At the DFT-HSE06 level, ScTi4Ni4CuGe5 [I-4, tetragonal] shows a mean atomic volume of 15.2 Å^3/atom.

According to r2SCAN+rVV10, SbOCl [R-3, rhombohedral] has a mean atomic volume of 23.9 Å^3/atom. When SbOCl (P21/c) is measured, the volume is 22.66 Å³/atom (diffraction).

At the DFT-r2SCAN level, Au2InGaTe4 [I222] shows a mean atomic volume of 32.0 Å^3/atom.

At the r2SCANh level, CuTa3O8 [P-62m, hexagonal] shows a mean atomic volume of 11.1 Å^3/atom.

At the r2SCAN+U level, Sm2Gd2Cu2TiO10 [P21] shows a mean atomic volume of 12.4 Å^3/atom.

According to DFT-r2SCAN, KBaTiNbO6 [R3m, rhombohedral] has a mean atomic volume of 13.0 Å^3/atom.

At the DFT-HSE06 level, RbZnAuTe2 [Pbcm] shows a mean atomic volume of 34.7 Å^3/atom.

According to r2SCAN+rVV10, CaMgPdSn [F-43m, cubic] has a mean atomic volume of 20.3 Å^3/atom.

At the DFT-r2SCAN level, MnFeAl2 [Pmmm, orthorhombic] shows a mean atomic volume of 13.2 Å^3/atom.

According to DFT-r2SCAN, KMg2ScSe2S2 [P-3m1, trigonal] has a mean atomic volume of 24.7 Å^3/atom.

According to DFT-r2SCAN, Na2Cr3Hf4Si3O24 [P1, triclinic] has a mean atomic volume of 15.7 Å^3/atom.

According to r2SCAN+rVV10, Cs2NiTe2 [Cmmm, orthorhombic] has a mean atomic volume of 35.2 Å^3/atom.

At the DFT-r2SCAN level, Tl2Ta2Si3O12 [P213, cubic] shows a mean atomic volume of 13.9 Å^3/atom.

According to DFT-r2SCAN, LiTiO2 [Fd-3m] has a mean atomic volume of 9.1 Å^3/atom.

According to DFT-r2SCAN, PaRuGe [P21/m, monoclinic] has a mean atomic volume of 18.9 Å^3/atom.

According to DFT-r2SCAN, ordered Mg0.5Zn0.5Sc3Ti4N8 [Pmm2, orthorhombic] has a mean atomic volume of 10.2 Å^3/atom.

At the DFT-r2SCAN level, FeNiPtCu [Pmmm] shows a mean atomic volume of 12.5 Å^3/atom.

According to r2SCAN+rVV10, Hg [P6/mmm, hexagonal] has a mean atomic volume of 25.1 Å^3/atom. Experimentally, Hg (P21/c) has a volume of 45.13 Å³/atom (diffraction).

At the DFT-r2SCAN level, Nd3ON2 [P-3m1, trigonal] shows a mean atomic volume of 18.8 Å^3/atom.

At the r2SCAN+U level, CaCrO4 [I41/amd, tetragonal] shows a mean atomic volume of 13.6 Å^3/atom. As measured, it has a volume of 13.89 Å³/atom (diffraction).

At the DFT-r2SCAN level, NaGeB6 [Imma, orthorhombic] shows a mean atomic volume of 9.7 Å^3/atom.

At the DFT-r2SCAN level, BaCd2Sb2 [P-3m1, trigonal] shows a mean atomic volume of 32.8 Å^3/atom.

According to DFT-PBEsol, rock-salt LuTe has a mean atomic volume of 26.3 Å^3/atom. As measured, LuTe (Fm-3m) has a volume of 26.48 Å³/atom (diffraction).

At the HSEsol level, Be2VN3 [Cmc21, orthorhombic] shows a mean atomic volume of 8.4 Å^3/atom.